DFT results

CoNi (R-3m, #166) | MACE-MPA-0 (machine-learned potential) | ΔE_f: 0.00 eV/atom
niobium oxide dibromide, point defect Sb_Nb in a sheet, site fraction 1/8 | HISS+SOC | CBM depth below vacuum: 4.89 eV
SrPdZnGa2 (I-4m2), neutral Zn-on-Pd antisite, 25-atom cell, from the pure elements | HSE (remark: doubtful: it includes the strain energy of another functional's geometry) | defect formation enthalpy ΔH_f: 0.89 eV
Y3ScIn4 (P4/mmm, #123) | GGA-PBEsol | electronic density of states near the Fermi level (within about 0.4 eV): 0.634 states/eV per atom
Y3Te2Se (I4/mmm, #139), (110) facet, t_film = 8.9 Å | r2SCAN+SOC | workfunction: 2.59 eV
MgCoSn (P4/nmm) | vdW-DF-cx+SOC | electronic density of states near the Fermi level (within about 0.4 eV): 0.679 states/eV per atom | highest spin magnetic moment among all atomic sites: 0.112 μ_B | maximum on-site orbital magnetic moment (absolute value): 0.004 μ_B
Ga7P4As3 (Imm2), Pb substituting for Ga (next to 3 As and 1 P), 1 in 14 | r²SCAN | unit cell dimension a: 3.942 Å | b: 28.00 Å | c-axis lattice parameter: 5.569 Å | mean dopant-site bond length (CN = 4): 2.724 Å | relative variation of the volume per atom: 3.174 %
dibarium trisilicate (P2_1/c, #14) | GGA-PBEsol | V/N: 15.5 Å^3/atom [experiment: volume = 15.64 Å³/atom (diffraction)]
AlBN2 (P-4m2), (100) surface, 7.0 Å film | PET-OMat-S (machine-learned potential) | E_surf: 1.90 J/m^2
Ta3IrRh2 (P4/mmm, #123), (101) facet, t_film = 11.0 Å | GGA-PBEsol | electronic density of states near the Fermi level (within about 0.2 eV): 0.734 states/eV per atom
Fe5Co4 (I4/mmm, #139) | MACE-MPA-0 (machine-learned potential) | elastic stiffness c44: 135.8 GPa | Poisson's ratio (Voigt–Reuss–Hill average): 0.303 | polycrystalline longitudinal elastic wave velocity v_l: 6.462 km s⁻¹ | polycrystalline shear wave velocity: 3.438 km s⁻¹ | Debye temperature from elastic constants: 504.2 K
PtPd (P-6m2) | r²SCAN | unit cell dimension a: 2.732 Å | c-axis lattice parameter: 4.691 Å | crystallographic density D_x: 16.51 g/cm3 | mean nearest-neighbour distance: 2.732 Å | shortest interatomic distance d_min: 2.732 Å
Ag4Al7 (C2/m, #12), (001) facet, t_film = 13.1 Å | LDA | workfunction: 4.45 eV
Ag4Al3 (Cm, #8), (010) facet, t_film = 4.4 Å | GGA-PBEsol | workfunction: 4.50 eV
titanium monosilicide (Cmmm, #65), (100) facet, t_film = 9.0 Å | HSE | workfunction: 3.87 eV
SrCa2Ga2 (P4/mbm, #127), point defect V_Ga^{0}, 30-atom supercell | r²SCAN | maximum host-atom displacement: 0.222 Å
ZrAuGe2 (P4/mmm, #123), point defect Li_Au, site fraction 1/8 | HSE12s | electronic density of states near the Fermi level (within about 0.4 eV): 0.341 states/eV per atom
SrPt3Al2 (P6/mmm, #191) | r²SCAN | unit cell dimension a: 5.679 Å | c-axis lattice parameter: 3.918 Å [experiment: a = 5.663, c = 3.894 Å (293 K, diffraction)]
Mg2Eu, slab model of the (10-10) surface, film thickness ~11 Å | GGA-PBEsol | workfunction: 2.99 eV
Mo3VS6Se2 (P-6m2, #187), point defect Sb_S (site 2 of 3), site fraction 1/18 | rVV10 | substitution energy E_sub: 2.42 eV
FePtCu (Imm2, #44), (010) facet, t_film = 9.1 Å | r²SCAN | workfunction: 4.58 eV
manganese aluminum, slab model of the (100) surface, slab thickness of about 8 Å, indexed in the ordered cell, Al atoms nearest the surface replaced with Sn | optB86b-vdW+SOC | workfunction: 4.35 eV
Ir12CoNi2 (I4/m) | PBEsol+DMFT | largest screened d-shell local moment in the paramagnetic phase: 0.662 μ_B | largest instantaneous d-shell moment m_inst: 1.618 μ_B | quasi-particle mass in units of the bare band mass: 1.256
LaScCu4 (P6/mmm), (10-10) surface, 7.3 Å film | r²SCAN | calculated energy gap: 0.00 eV
Ti6Pb2O (P-3m1, #164), (10-10) facet, t_film = 5.1 Å | vdW-DF2 | workfunction: 4.28 eV
Au2Cu2SnBi (I4mm, #107), point defect Zn_Au (next to 1 Au, 4 Bi, 4 Cu and 1 Sn), site fraction 1/10 | GGA-PBEsol | substitution energy E_sub: 0.23 eV
Na2HgSnSe4 (I-4, #82), (100) facet, t_film = 6.7 Å | TM | IP: 5.90 eV
TiSn3S6Se2 (P3m1) | rVV10 | calculated largest energy gap near the Fermi level: 0.283 eV | calculated energy gap between occupied and unoccupied states: 0.283 eV
InTeS2 (R-3m), (11-20) surface, 3.8 Å film | HSEsol (remark: doubtful) | calculated minimum direct band gap: 0.639 eV
Ti3Ni4Ge2Si2 (C2/m, #12), point defect V_Si^{0}, vs. pure elements, 33 atoms/cell | TM (remark: doubtful: it includes the strain energy of another functional's geometry) | defect formation enthalpy ΔH_f: 3.80 eV
As3Se4 (R-3m, #166), 2D sheet, 1-layer | r2SCAN+rVV10 | workfunction: 4.55 eV
Ru3Rh (P6_3/mmc, #194), point defect Mn_Ru, site fraction 1/18 | HSE | electronic density of states near the Fermi level (within about 0.4 eV): 0.654 states/eV per atom | degree of spin polarisation around E_F: 3.22 % | M_tot per cell: 2.569 μ_B | highest spin magnetic moment among all atomic sites: 4.060 μ_B